Simulation summary

## CoGe2Ni2PdSi2 (space group Pm, #6)
GGA-PBE results
heat of formation: -0.40 eV/atom

## Br2Pb (space group P-3m1, #164)
PBE0@PBE results
computed bandgap energy: 3.98 eV
observed: Br2Pb (Pnma): band gap = 4.23 eV (from exciton spectrum)

## Co, (111) film, about 8 Å thick, with Ru for the outermost Co
GGA-PBE results
density of electronic states g(E) within roughly 0.2 eV on either side of the Fermi level: 1.675 states/eV per atom
spin polarization ratio near the Fermi energy: -12.52 %
highest spin magnetic moment among all atomic sites: 1.478 Bohr magnetons

## CaCuO2 (space group P4/mmm), neutral Ca vacancy, 32-atom cell
GGA-PBEsol results
density of electronic states g(E) within roughly 0.4 eV on either side of the Fermi level: 0.320 states/eV per atom

## ordered Zr0.5Ti0.5Si2 (space group Amm2, #38), neutral silicon-site vacancy (site 2 of 4), relative to the pure elements, supercell of 30 atoms
MACE-MPA-0 (machine-learned potential) results
formation energy E_f: 1.00 eV

## Al3AsInSb3 (space group R3m, #160)
GGA-PBEsol results
heat of formation: -0.14 eV/atom

## rock salt PbTe (space group Fm-3m, #225)
rev-vdW-DF2 results
polycrystalline shear modulus in the Voigt-Reuss-Hill approximation: 24.73 GPa
Hill-averaged Young's modulus: 61.46 GPa
elastic stiffness coefficient c11: 109.4 GPa
elastic stiffness coefficient c12: 5.05 GPa
elastic stiffness coefficient c44: 14.22 GPa
ν_VRH: 0.243
observed: shear modulus = 21.1 GPa (rock salt, ultrasonic sound velocity), Young's modulus = 58 GPa, C11 = 107.95 GPa (single crystal, 303.2 K), C12 = 7.68 GPa (302 K, ultrasonic pulse-echo), C44 = 13 GPa (rock salt, 300 K), Poisson's ratio = 0.27 (cubic, polycrystal, 293 K)

## SnGe4Si (space group Imm2), (100) surface, 4.1 Å film, hydrogen-capped
PET-OMat-S (machine-learned potential) results
excess energy per unit surface area vs. the bulk and free H2 molecules: 0.219 J m-2

## AlAs3Ga3In2P3 (space group Cm, #8)
GGA-PBEsol results
mh* (harmonic average over directions): 0.157 m_e
ΔE_mix vs. Cm In2Ga3AlP6 and Cm In2Ga3AlAs6: 5.486 meV per atom

## La2FeAlO6 (space group R-3)
GGA-PBE results
remark: not the ground state
total magnetic moment per atom: 0.50 μB per atom

## ordered GaSe0.75S0.25 (space group Cm, #8), two-dimensional crystal, thickness of 4 layers
PBEsol+D3 results
mh* (harmonic average over directions): 3.555 m_e

## AlCuTa2 (space group Pmmm, #47)
PET-OMAD-S (machine-learned potential) results
heat of formation: -0.07 eV/atom

## HfO8Sn2Zr (space group P222, #16)
GGA-PBE results
computed bandgap energy: 2.79 eV

## AgAlTe2 (space group R-3m, #166)
r²SCAN results
computed bandgap energy: 0.00 eV
observed: AgAlTe2 (I-42d): band gap = 2.27 eV (300 K, room-temperature measurement quoted from Tell et al.)

## AsGa6P5 (space group P3m1, #156), neutral phosphorus-site vacancy (site 2 of 5), relative to the pure elements, supercell of 36 atoms
GGA-PBE results
remark: doubtful: it includes the strain energy of another functional's geometry
formation energy E_f: 2.77 eV

## ordered WGe0.5Si1.5 (space group P2/m, #10), substitutional zinc on the germanium site, 1-in-4 replacement
PET-MAD-S 1.6 (machine-learned potential) results
energy of substitution: 0.11 eV

## Al8Cu4Y (space group Immm, #71)
GGA-PBEsol results
cell length a: 5.087 Å
lattice constant b: 8.719 Å
lattice constant c: 8.719 Å

## gamma-CuTi-type AgTi
LDA results
density of electronic states g(E) within roughly 0.2 eV on either side of the Fermi level: 0.476 states/eV per atom
avg. Fermi velocity vF: 3.806 10⁵ m/s

## tetragonal MgMoO6Sr2
HSE06 results
computed bandgap energy: 3.57 eV
observed: band gap = 2.7 eV (powder, diffuse reflectance)

## Al4As2PSb (space group Cmmm, #65)
GGA-PBE results
remark: doubtful: it includes the strain energy of another functional's geometry
heat of formation: -0.17 eV/atom

## Co6PdPtSi8 (space group R3, #146)
GGA-PBEsol results
remark: doubtful: it includes the strain energy of another functional's geometry
heat of formation: -0.59 eV/atom

## Fe8Hf2MoW (space group P3m1, #156)
GGA-PBEsol results
remark: doubtful
heat of formation: -0.17 eV/atom

## TaV4 (space group C2/m, #12), (110) facet, 12.2 Å thick film
PET-OMAD-S (machine-learned potential) results
surface energy σ: 2.52 J m-2

## ordered Hf0.5Zr0.5S2 (space group C2/m, #12), two-dimensional crystal, 1-layer
PBE+D3(BJ) results
ionization potential: 6.37 eV